Computed values

Within r2SCAN+U, NiAu2InO6 [C2/c] (remark: without LO-TO splitting) is found to have a highest Γ-point phonon frequency of 745 cm^-1. Within r²SCAN, tetragonal BaMn2As2 (barium manganese arsenide) [I4/mmm] (remark: without LO-TO splitting) is found to have a highest Γ-point phonon frequency of 239 cm^-1. Experiment gives it a highest zone-centre phonon of 230 cm⁻¹ (tetragonal ThCr2Si2-type, single crystal, 300 K, infrared reflectivity). Within r²SCAN, monoclinic BaSrRhO3 [C2/m] (remark: without LO-TO splitting) is found to have a highest Γ-point phonon frequency of 662 cm^-1. tetragonal CH5B9Br5Cs [P4/nmm] was studied in r2SCAN+rVV10 (remark: without LO-TO splitting), where its highest Γ-point phonon frequency equals 3254 cm^-1. Within r²SCAN, tetragonal BeGeAs2 [I-42d] (remark: without LO-TO splitting) is found to have a highest Γ-point phonon frequency of 543 cm^-1. Within r2SCAN+rVV10, hexagonal KAgTe [P63/mmc] (remark: without LO-TO splitting) is found to have a highest Γ-point phonon frequency of 148 cm^-1. Within r²SCAN, LaPS [Pnma] (remark: without LO-TO splitting) is found to have a highest Γ-point phonon frequency of 367 cm^-1. Within r2SCAN+rVV10, monoclinic (H3O)Al(H5O2)F5·2H2O [Pc] (remark: without LO-TO splitting) is found to have a highest Γ-point phonon frequency of 3490 cm^-1. Within r2SCAN+rVV10, rhombohedral GaSiSe [R-3m] (remark: without LO-TO splitting) is found to have a highest Γ-point phonon frequency of 515 cm^-1. monoclinic CaGe2NbO7 [C2] was studied in r²SCAN (remark: without LO-TO splitting), where its highest Γ-point phonon frequency equals 874 cm^-1. Hf2Pt3 [I4/mmm] was studied in r²SCAN (remark: has imaginary modes; without LO-TO splitting), where its highest Γ-point phonon frequency equals 171 cm^-1. Within r2SCAN+U, tetragonal BaNd2Mn2O7 [I4/mmm] (remark: has imaginary modes; without LO-TO splitting) is found to have a highest Γ-point phonon frequency of 599 cm^-1. Within r2SCAN+U+rVV10, tetragonal FeMoO4Cl [P4/nmm] (remark: has imaginary modes; without LO-TO splitting) is found to have a highest Γ-point phonon frequency of 987 cm^-1. Within r²SCAN, gamma-BIBO (remark: without LO-TO splitting) is found to have a highest Γ-point phonon frequency of 1187 cm^-1. As measured, BiB3O6 (C2) has a highest zone-centre phonon of 1484 cm⁻¹ (single crystal, 300 K, polarized infrared reflectivity). monoclinic Tl6ICl5 [C2/m] was studied in r2SCAN+rVV10 (remark: has imaginary modes; without LO-TO splitting), where its highest Γ-point phonon frequency equals 149 cm^-1. Within r²SCAN, monoclinic La6Ti2O5S8 [P21/m] (remark: has imaginary modes; without LO-TO splitting) is found to have a highest Γ-point phonon frequency of 719 cm^-1. cubic perovskite AgNiF3 [Pm-3m] was studied in r2SCAN+U (remark: has imaginary modes; without LO-TO splitting), where its highest Γ-point phonon frequency equals 509 cm^-1. CrVO4-type TiPO4 [Cmcm] was studied in r2SCAN+U (remark: without LO-TO splitting), where its highest Γ-point phonon frequency equals 1137 cm^-1. In experiments on it, the highest zone-centre phonon is 1138 cm⁻¹ (single crystal, 295 K, Raman scattering). AgCO2 [P21/c] was studied in r²SCAN (remark: without LO-TO splitting), where its highest Γ-point phonon frequency equals 1653 cm^-1. trigonal Na2SnTeO6 [P-31c] was studied in r²SCAN (remark: without LO-TO splitting), where its highest Γ-point phonon frequency equals 676 cm^-1. pyrargyrite silver orthothioantimonite [R3c] was studied in r2SCAN+rVV10 (remark: without LO-TO splitting), where its highest Γ-point phonon frequency equals 333 cm^-1. In the lab, Ag3SbS3 (R3c) shows a highest zone-centre phonon of 322 cm⁻¹ (powder, 77 K, infrared absorption). Within r²SCAN, α-zirconium disulfate (remark: without LO-TO splitting) is found to have a highest Γ-point phonon frequency of 1358 cm^-1. Within r2SCAN+rVV10, Mg4Te3Se [P-4m2] (remark: without LO-TO splitting) is found to have a highest Γ-point phonon frequency of 299 cm^-1. CsVCl3 [P63/mmc] was studied in r2SCAN+U+rVV10 (remark: without LO-TO splitting), where its highest Γ-point phonon frequency equals 311 cm^-1. Within r2SCAN+U, Hg2Mn3O8 [C2/m] (remark: without LO-TO splitting) is found to have a highest Γ-point phonon frequency of 672 cm^-1. Within r2SCAN+U, triclinic MoP4O12 [P-1] (remark: without LO-TO splitting) is found to have a highest Γ-point phonon frequency of 1348 cm^-1. rhombohedral NaAg2RhF6 [R-3] was studied in r²SCAN (remark: has imaginary modes; without LO-TO splitting), where its highest Γ-point phonon frequency equals 535 cm^-1. Within r2SCAN+U, FeAsO4 [Imma] (remark: without LO-TO splitting) is found to have a highest Γ-point phonon frequency of 937 cm^-1. Within r2SCAN+rVV10, hexagonal K6CoSe4 [P63mc] (remark: without LO-TO splitting) is found to have a highest Γ-point phonon frequency of 203 cm^-1. rhombohedral Rb4La3CeSe8 [R-3m] was studied in r2SCAN+rVV10 (remark: without LO-TO splitting), where its highest Γ-point phonon frequency equals 169 cm^-1. ZnBeTe2 [Pna21] was studied in r2SCAN+rVV10 (remark: without LO-TO splitting), where its highest Γ-point phonon frequency equals 465 cm^-1. CaMg(AsO4)F [C2/c] was studied in r²SCAN (remark: without LO-TO splitting), where its highest Γ-point phonon frequency equals 864 cm^-1.